Crystal & Space group & System & Theory & Remark & Result & measured \\
\hline
In$_{2}$SeS & P6$_{3}$mc & two-dimensional crystal, 2-layer stack & PBEsol+D3(BJ) & doubtful & electron affinity 4.94 eV & - \\
IrRu & R$\bar{3}$m & Pt$_\text{Ru}$, 1-in-16 replacement & PBEsol & - & ΔE$_{sub}$ -0.05 eV & - \\
SnSi$_{5}$C$_{4}$Ge$_{2}$ & P3m1 & - & PBE+D3 & doubtful: it includes the strain energy of another functional's geometry & E$_{f}$ 0.33 eV/atom & - \\
CaCdBi4O12 & Pm & - & MACE-MPA-0 (machine-learned potential) & - & highest zone-center phonon frequency of the computed cell 669.0 cm^-1 & - \\
monoclinic indium monoselenide & C2/m & - & PBE+D3 & - & calculated minimum vertical band gap 1.042 eV & InSe (layered): smallest direct gap 1.42 eV (optical) \\
Li2CdSiO4 & Pmn21 & - & PBEsol & doubtful & directionally averaged hole effective mass (harmonic mean) 1.948 m0 & - \\
PbSnS$_{2}$ & Amm2 & two-dimensional crystal, 3-layer stack & HSE06@PBE & - & calculated band-gap energy 0.84 eV & bulk PbSnS2 (Pnma): optical gap 1.05 eV \\
TaW$_{3}$S$_{8}$ & P$\bar{6}$m2 & Sb$_\text{S}$ (site 1 of 4), 4.17% Sb doping & PBE+D3(BJ) & doubtful & average DOS within approximately ±0.4 eV of the Fermi level 0.291 states/eV per atom & - \\
Hf$_{2}$ZrTa$_{3}$N$_{6}$ & P3m1 & - & r2SCAN & - & a 3.041 angstrom; c-axis lattice parameter 16.67 angstrom & - \\
CdIn & P4/nmm & (110) surface, 8.9 Å film & PBE+D3 & doubtful: it includes the strain energy of another functional's geometry & surface formation energy 0.57 J/m² & - \\
Y$_{2}$Sc$_{2}$InN$_{5}$ & C2/m & neutral Y$_\text{Sc}$, 30-atom host supercell & PBE & - & avg. 1NN radial relaxation around the defect (+ outward, − inward) 0.068 angstrom; maximum host-atom displacement 0.086 angstrom & - \\
Hf4NbC5 & I4/mmm & - & PET-OMat-S (machine-learned potential) & - & bulk modulus B$_{0}$ 242 GPa & - \\
α-PtO2 & P-3m1 & sheet, 4 layers & r2SCAN+D3(BJ) & - & cleavage energy E$_{cl}$ 0.50 J/m² & - \\
NiO (nickel oxide) & R$\bar{3}$m & F$_\text{O}$, 1-in-14 replacement & PBEsol & - & a 2.935 angstrom; c-axis lattice parameter 7.127 angstrom; average distance from the dopant site to its 6 nearest neighbors 2.159 angstrom; per-atom volume change ΔV/V$_{0}$ 1.307 % & - \\
Fe$_{3}$Co$_{2}$Al & P4/mmm & - & MACE-MPA-0 (machine-learned potential) & - & wavenumber of the lowest-lying optical phonon at the Brillouin zone centre (negative if imaginary) 134.8 cm^-1 & - \\
TiSiO4 & Cmmm & - & PBE & - & a 6.307 angstrom; b 6.371 angstrom; c-axis lattice parameter 2.812 angstrom & - \\
rock-salt RbH & Fm-3m & - & PBE & - & calculated minimum vertical band gap 2.890 eV & band gap 4.91 eV (powder, optical transmission) \\
zinc-blende GaP & F-43m & (110) surface, 7.7 Å film & PBE+SOC & - & ionization potential 5.38 eV & ionisation energy 5.98 eV (single crystal, (110) face, 1x1 surface) \\
GeSi$_{2}$N$_{4}$ & Pm & - & r2SCAN0 & - & calculated largest spacing between adjacent energy levels near the Fermi level 6.208 eV; calculated HOMO-LUMO gap 6.208 eV & - \\
YSc3Cu4 & Im-3m & - & PET-OMAD-S (machine-learned potential) & - & bulk modulus B$_{0}$ 85 GPa & - \\
ZrTi$_{2}$C$_{3}$ & P$\bar{3}$m1 & neutral V$_\text{C}$ (next to 3 Ti and 3 Zr), 24-atom supercell, elemental reference states & optB86b-vdW & doubtful: it includes the strain energy of another functional's geometry & defect formation energy 1.24 eV & - \\
AgAl$_{3}$ & C2/m & (010) facet, film 8.9 angstroms in thickness & PBE & - & surface formation energy 0.81 J/m² & - \\
rutile germanium dioxide & P4$_{2}$/mnm & (100) facet, film 6.6 angstroms in thickness & r2SCAN & - & electron affinity 5.75 eV & - \\
HfTi$_{7}$Si$_{8}$ & Pm & titanium-site vanadium (site 7 of 7), 1-in-14 replacement & r2SCAN+D3(BJ) & - & average DOS within approximately ±0.4 eV of the Fermi level 0.380 states/eV per atom & - \\
CoAl2 & P-3m1 & - & PET-OMat-S (machine-learned potential) & - & wavenumber of the lowest-lying optical phonon at the Brillouin zone centre (negative if imaginary) 163.5 cm^-1 & - \\
In3Al2PAs4 & R3m & (11-20) surface, 4.2 Å film & PBEsol & - & ionization potential 5.34 eV & - \\
CoFe & R-3m & (11-20) surface, 6.2 Å film & EAM (force field) & - & surface formation energy 2.02 J/m² & - \\
InGa$_{2}$Sn$_{3}$ & I$\bar{4}$m2 & - & PBE & - & average DOS within approximately ±0.4 eV of the Fermi level 0.573 states/eV per atom; highest zone-center phonon frequency of the computed cell 151.0 cm^-1 & - \\
Sr2PbO4-type cadmium stannate & - & neutral O$_\text{i}$, 28-atom supercell, elemental reference states & PBE & doubtful: it includes the strain energy of another functional's geometry & defect formation energy 2.12 eV & - \\
WMoN$_{2}$ & P3m1 & (11$\bar{2}$0) facet, film 7.3 angstroms in thickness & PBEsol & - & average DOS within approximately ±0.2 eV of the Fermi level 0.470 states/eV per atom & - \\
In4Al3P5As2 & Cm & neutral P-on-As antisite (next to 1 Al and 3 In), 42-atom cell & PBEsol & - & avg. 1NN radial relaxation around the defect (+ outward, − inward) -0.065 angstrom; maximum host-atom displacement 0.077 angstrom & - \\
TiO2 & C2221 & - & r2SCAN & - & calculated largest spacing between adjacent energy levels near the Fermi level 3.802 eV; calculated HOMO-LUMO gap 3.802 eV & TiO2 (anatase, I41/amd): band gap 3.2 eV (bulk) \\